DFT results

At the r2SCAN+D3(BJ) level, a Fe substitutional on Ga (Fe$_{Ga}$) (site 2 of 2) in 2H epsilon-gallium monoselenide (1 out of 16) shows a unit cell dimension a of 3.764 Å, a lattice parameter c of 15.88 Å, a mean dopant-site bond length (CN = 4) of 2.425 Å and a ΔV$_{atom}$/V$_{atom}$ of -0.584 %.

At the DFT (PBEsol) level, a Hf substitutional on Zr (Hf$_{Zr}$) in C$_{3}$Ta$_{2}$Zr in P$\bar{3}$m1 (1 out of 4) shows a unit cell dimension a of 3.186 Å, a lattice parameter c of 7.815 Å, a mean dopant-site bond length (CN = 6) of 2.292 Å and a ΔV$_{atom}$/V$_{atom}$ of -0.336 %.

According to r2SCAN+D3(BJ), a P substitutional on S (P$_{S}$) (next to 3 Ti) in MoS$_{4}$Ti in P$\bar{6}$m2 (1 out of 16) has a unit cell dimension a of 3.258 Å, a lattice parameter c of 11.96 Å, a mean dopant-site bond length (CN = 3) of 2.405 Å and a ΔV$_{atom}$/V$_{atom}$ of -0.816 %.

According to r2SCAN meta-GGA, a W substitutional on Nb (W$_{Nb}$) in rhombohedral potassium metaniobate (1 out of 7) has a unit cell dimension a of 5.643 Å, a lattice parameter c of 6.912 Å, a mean dopant-site bond length (CN = 3) of 1.945 Å and a ΔV$_{atom}$/V$_{atom}$ of -2.334 %.

According to DFT (PBE), C$_{2}$SiSn in P3m1 has a unit cell dimension a of 3.347 Å and a lattice parameter c of 11.03 Å.

According to DFT (PBE), Si substituting for N in Zr3N4 in I41/amd (1 in 16) has a unit cell dimension a of 6.524 Å, a lattice parameter c of 9.309 Å, a mean dopant-site bond length (CN = 4) of 2.729 Å and a ΔV$_{atom}$/V$_{atom}$ of 3.044 %.

At the DFT (PBEsol) level, bcc elemental iron shows a unit cell dimension a of 2.787 Å. Measurements on it find a = 2.932 Å (bcc, high-temperature, above 1394 C).

According to DFT (PBE), monoclinic digallium trisulfide in Cc has a unit cell dimension a of 11.45 Å, a cell length b of 6.565 Å, a lattice parameter c of 7.148 Å, a density ρ of 3.400 g/cc, a mean nearest-neighbor separation of 2.287 Å and a lattice angle β of the conventional cell of 121.1 degrees. As measured, Ga2S3 (Cc) has a = 11.117 Å (monoclinic ordered metal-deficient zinc blende, Cc setting, powder XRD, on the paper's own axes) and a density of 3.65 g/cm³ (298 K).